Simulation summary

We ran r2SCAN on SnSi2Ge4C (Pm) and found that its volume per atom is 20 Å^3/atom.
When trigonal ordered MgSe0.5Te0.5 (P3m1, trigonal) is calculated with r2SCAN, the volume per atom is 30 Å^3/atom.
When tetragonal C1 Fe2 Ga2 Y1 (P4/mmm, tetragonal) (-1.5% equibiaxial strain in (001)) is calculated with r2SCAN, the volume per atom is 13 Å^3/atom.
When cubic F3 Rb1 Ta1 (Pm-3m, cubic) (-2.25% equibiaxial strain in (001)) is calculated with r2SCAN, the volume per atom is 16 Å^3/atom.
When HgTe (F-43m) is measured, the volume is 33.70 Å³/atom (diffraction). We ran HSE06 on cubic mercuric telluride (F-43m, cubic) and found that its volume per atom is 35 Å^3/atom.
We ran HSE06 on hexagonal O1 Sc2 Zr1 (P63/mmc, hexagonal) and found that its volume per atom is 17 Å^3/atom.
As measured, ZrSb2 (Pnnm) has a volume of 24.13 Å³/atom (diffraction). We ran r2SCAN on tetragonal zirconium diantimonide (P4/nmm, tetragonal) and found that its volume per atom is 25 Å^3/atom.
When monoclinic ordered PbGe0.25Sn0.75 (P2, monoclinic) is calculated with PET-OMat-S (machine-learned potential), the volume per atom is 38 Å^3/atom.
When rhombohedral Ag2 Sr1 Zn1 (R3m, rhombohedral) is calculated with HSE06, the volume per atom is 25 Å^3/atom.
When orthorhombic ordered InAs0.4Sb0.6 (Imm2, orthorhombic) is calculated with BEEF-vdW, the volume per atom is 34 Å^3/atom.
When tetragonal ordered BeSn0.5Si0.5P2 (I-4, tetragonal) is calculated with optB86b-vdW, the volume per atom is 18 Å^3/atom.
When orthorhombic ordered Nb0.5Ta0.5WSi (Fmm2, orthorhombic) is calculated with PET-OMat-S (machine-learned potential), the volume per atom is 15 Å^3/atom.